{"formula": "CoCrGe", "sg": "P-62m, hexagonal", "xc": "r2SCAN", "remark": "doubtful: it relaxed to a cell whose proportions differ from the given one's by over 8%", "elastic constant C13 [GPa]": 137.1, "elastic constant C33 [GPa]": 154.6, "elastic constant C44 [GPa]": 115.7, "largest spin moment on one atom [μB]": 3.008, "Poisson's ratio (Hill average)": 0.308, "longitudinal speed of sound in a polycrystal [km/s]": 5.611}
{"formula": "AgCr2S4", "sg": "Fd-3m, cubic", "case": "uudd state", "xc": "mBEEF", "largest spin moment on one atom [μB]": 2.925, "energy relative to the parallel start [meV per Cr atom]": 108.4}
{"formula": "CoRhTiGe", "sg": "R3m, rhombohedral", "xc": "HSE06", "calculated band gap [eV]": 0.93}
{"formula": "Li2TeF6", "sg": "P312, trigonal", "xc": "RPA@r2SCAN", "energy relative to the P-31m order with 67% unlike pairs [meV/atom]": 69.98}
{"formula": "2H-silicon carbide", "sg": "P6_3mc, hexagonal", "case": "starting from the wurtzite structure", "xc": "r2SCAN-L", "volume [Å³/atom]": 10.3, "experimental value": "volume 10.34 Å³/atom (diffraction)"}
{"formula": "WTiRb2N4", "sg": "I-4, tetragonal", "xc": "HSE06", "remark": "doubtful: the cell is unstable against strain in DFT", "elastic constant C44 [GPa]": 3.13, "Poisson's ratio (Hill average)": 0.384}
{"formula": "Sn6Ge5Pb", "sg": "P3m1, trigonal", "xc": "r2SCAN", "density [g/cm³]": 5.824, "mean distance to the nearest neighbour [Å]": 2.666, "lattice constant a [Å]": 4.393, "lattice constant c [Å]": 21.89, "mean distance from the Pb site to its 4 nearest neighbours [Å]": 2.851}
{"formula": "Ti2PSn", "sg": "P6_3/mmc, hexagonal", "xc": "PET-MAD-S 1.6 (machine-learned potential)", "bulk modulus [GPa]": 108}
{"formula": "tin dioxide", "sg": "P1, triclinic", "xc": "PBEsol", "calculated smallest direct gap [eV]": 2.398, "experimental value": "SnO2 (rutile, P42/mnm): band gap 3.6 eV (single crystal)"}
{"formula": "Ge6SnSi3C6", "sg": "Pm, monoclinic", "xc": "PET-OMat-S (machine-learned potential)", "volume [Å³/atom]": 14.4}
{"formula": "NbAlHfN3", "sg": "P3m1, trigonal", "xc": "TASK", "density of states within about 0.4 eV of the Fermi level [states/eV per atom]": 0.174}
{"formula": "BiInNa2Cl6", "sg": "R3, rhombohedral", "xc": "HSE06", "calculated smallest direct gap [eV]": 3.935, "hole mass (harmonic mean over directions) [m_e]": 1.139}
{"formula": "Al2TaTi3C2", "sg": "P-3m1, trigonal", "xc": "PET-MAD-S 1.6 (machine-learned potential)", "volume [Å³/atom]": 14.0}
{"formula": "Ti5Tl3", "sg": "Cmmm", "xc": "PET-OMat-S (machine-learned potential)", "bulk modulus [GPa]": 94}
{"formula": "mercury telluride", "sg": "P6_3/mmc, hexagonal", "xc": "PBEsol", "density of states within about 0.2 eV of the Fermi level [states/eV per atom]": 0.523, "mean Fermi velocity [10⁵ m/s]": 3.354}
{"formula": "C8H7BrO2", "sg": "P-1", "case": "at 6 GPa", "xc": "PET-OMat-S+D3(BJ) (machine-learned potential)", "lowest optical phonon at the zone centre (negative if imaginary) [cm⁻¹]": 15.95}
{"formula": "Ge2Ga2S5", "sg": "P-3m1, trigonal", "xc": "r2SCAN", "remark": "doubtful: it includes the strain energy of another functional's geometry", "formation energy [eV/atom]": -0.41}
{"formula": "Mn16SiGe", "sg": "C2/m, monoclinic", "xc": "LDA", "remark": "doubtful: it includes the strain energy of another functional's geometry", "formation energy [eV/atom]": -0.06}
{"formula": "PtHfMoS6", "sg": "P3m1", "xc": "rev-vdW-DF2", "volume [Å³/atom]": 19.4}
{"formula": "Cu2Cs3I", "sg": "P4/mmm, tetragonal", "case": "using the Cs3Au2I cell parameters", "xc": "LDA", "remark": "doubtful: this method may have relaxed the cell to another structure than the given one", "bulk modulus [GPa]": 17}
{"formula": "VPtGa", "sg": "Cmcm", "case": "-4.5% uniaxial strain along [010]", "xc": "HSE12s", "magnetic moment [μB/atom]": 0.00}
{"formula": "C6H3F3", "sg": "C2/c, monoclinic", "case": "under an applied pressure of 6 GPa", "xc": "SevenNet-l3i5+D3(BJ) (machine-learned potential)", "remark": "doubtful: it relaxed to a cell whose proportions differ from the given one's by over 8%", "lowest optical phonon at the zone centre (negative if imaginary) [cm⁻¹]": -34.26}
{"formula": "Ti2CoAl5", "sg": "P4/mmm", "xc": "PET-OMat-S (machine-learned potential)", "shear modulus (Hill average) [GPa]": 71.49, "Young's modulus (Hill average) [GPa]": 178.1, "elastic constant C11 [GPa]": 210.1, "elastic constant C12 [GPa]": 61.11, "elastic constant C13 [GPa]": 79.06, "elastic constant C33 [GPa]": 191.4}
{"formula": "MgIrNiGa", "sg": "F-43m", "xc": "HSEsol", "calculated band gap [eV]": 0.00}